Calculated properties

We ran r²SCAN on monoclinic Cr₂Mn in C2/m ((010) biaxial strain, ε = -1.5%) and found that its volume per atom is 10.8 Å³/atom.
We ran GGA-PBEsol on orthorhombic Zn₃STe₂ in C222 and found that its volume per atom is 22.4 Å³/atom.
When monoclinic Zr₂WCo₃AlGe₂ in Pm is calculated with GGA-PBEsol, the volume per atom is 14.4 Å³/atom.
We ran CHGNet 0.3.0 (machine-learned potential) on tetragonal iron(II) niobate in P4₂/mnm and found that its volume per atom is 12.1 Å³/atom. Experiment gives FeNb2O6 (Pbcn) a volume of 11.47 Å³/atom (diffraction).